DFT results

| Crystal | Space group | System | Method | Remark | Result | observed |
|---|---|---|---|---|---|---|
| tetragonal Ba₂InBi₅ intermetallic | I4mm | -3.6% uniaxial strain along [110] | HSE06 hybrid DFT | - | density of electronic states g(E) within roughly 0.2 eV on either side of the Fermi level 0.552 states/eV per atom; E(ε) − E(0) 3.219 meV atom⁻¹; uniaxial stress σ (positive in tension) -0.756 GPa | - |
| tetragonal vanadium selenide V₅Se₂ | I4/mmm | - | vdW-DF3-opt1 | - | density of electronic states g(E) within roughly 0.2 eV on either side of the Fermi level 0.997 states/eV per atom | - |
| FeAu | R-3m | - | GAM | - | density of electronic states g(E) within roughly 0.2 eV on either side of the Fermi level 0.899 states/eV per atom; spin polarisation in the vicinity of the Fermi level -68.48 %; maximum atom-resolved spin moment 3.114 Bohr magnetons; total energy with respect to the P4/mmm structure 43.82 meV atom⁻¹ | FeAu (P4/mmm): ordered moment 2.5 μB (film, for Fe) |
| orthorhombic indium gallium aluminum antimonide InGaAl₂Sb₄ | P222 | +2.25% shear strain between [010] and [100] | r2SCAN meta-GGA | - | density of electronic states g(E) within roughly 0.2 eV on either side of the Fermi level 0.345 states/eV per atom; E(ε) − E(0) 1.330 meV atom⁻¹; shear stress component 0.719 GPa | - |
| rhombohedral rhenium tungsten sulfide ReWS₄ | R3m | - | OFR2 | doubtful: the average over energy may be far from the value at the Fermi level itself, and can even change the other way | density of electronic states g(E) within roughly 0.2 eV on either side of the Fermi level 0.681 states/eV per atom | - |
| monoclinic tantalum palladium telluride TaPdTe₄ | Cm | +0.5% biaxial strain in the (100) plane | rev-vdW-DF2 | - | density of electronic states g(E) within roughly 0.2 eV on either side of the Fermi level 0.542 states/eV per atom; E(ε) − E(0) 0.362 meV atom⁻¹; ⟨σ_∥⟩ (tension positive) 0.483 GPa | - |
| cubic PtCuGaAl intermetallic | F4̄3m | - | GGA-PBEsol | - | density of electronic states g(E) within roughly 0.2 eV on either side of the Fermi level 0.237 states/eV per atom; average band velocity magnitude at E_F 10.72 10⁵ m/s | - |
| hexagonal scandium cobalt boride ScCo₃B₂ | P6/mmm | - | vdW-DF2 | - | density of electronic states g(E) within roughly 0.2 eV on either side of the Fermi level 0.576 states/eV per atom | - |
| trigonal CoCu intermetallic | P3m1 | - | optB88-vdW | - | density of electronic states g(E) within roughly 0.2 eV on either side of the Fermi level 0.662 states/eV per atom; average band velocity magnitude at E_F 3.982 10⁵ m/s; spin polarisation in the vicinity of the Fermi level -50.04 %; maximum atom-resolved spin moment 1.519 Bohr magnetons | - |
| trigonal Co₃CuIn₂ intermetallic | P3m1 | at 4.5 GPa | GGA-PBEsol | - | density of electronic states g(E) within roughly 0.2 eV on either side of the Fermi level 1.082 states/eV per atom; spin polarisation in the vicinity of the Fermi level -64.38 %; maximum atom-resolved spin moment 1.614 Bohr magnetons | - |
| B2 ZnY | - | - | GGA-PBEsol | - | density of electronic states g(E) within roughly 0.2 eV on either side of the Fermi level 1.141 states/eV per atom; average band velocity magnitude at E_F 2.914 10⁵ m/s | - |
| tetragonal Ti₂Sr₂Sb₂OF₂ | I4/mmm | +2% biaxial strain in the (001) plane | optB88-vdW | - | density of electronic states g(E) within roughly 0.2 eV on either side of the Fermi level 0.451 states/eV per atom; E(ε) − E(0) 7.421 meV atom⁻¹; ⟨σ_∥⟩ (tension positive) 2.878 GPa | - |